Within MACE-MPA-0 (machine-learned potential), orthorhombic ordered Sn0.5Si0.5O2 (C222_1, orthorhombic) is found to have a Debye temperature ΘD from the average sound velocity of 307.5 K. orthorhombic SiC (I2_12_12_1, orthorhombic) was studied in PBEsol, where its Debye temperature ΘD from the average sound velocity equals 921.0 K. As measured, SiC (3C, F-43m) has a Debye temperature of 1200 K (300 K). Within rev-vdW-DF2, rhombohedral Ge3C (R3m, rhombohedral) is found to have a Debye temperature ΘD from the average sound velocity of 387.6 K. orthorhombic FeSe2 was studied in PBEsol, where its Debye temperature ΘD from the average sound velocity equals 486.3 K. Measurements on FeSe2 (Pnnm) find a Debye temperature of 366 K (calorimetric, low-temperature limit). Ni (Fm-3m) was studied in rev-vdW-DF2, where its Debye temperature ΘD from the average sound velocity equals 492.1 K. Experimentally, Ni (Fm-3m) has a Debye temperature of 450 K (face-centered cubic, calorimetric, low-temperature specific heat). orthorhombic SrPbZr2O6 (Pmm2, orthorhombic) was studied in LDA, where its Debye temperature ΘD from the average sound velocity equals 421.6 K. Within r2SCAN, trigonal SrCa2F6 (P-3m1, trigonal) is found to have a Debye temperature ΘD from the average sound velocity of 450.7 K. YHg (Pm-3m) (on the lattice of YZn) was studied in PBEsol, where its Debye temperature ΘD from the average sound velocity equals 207.4 K.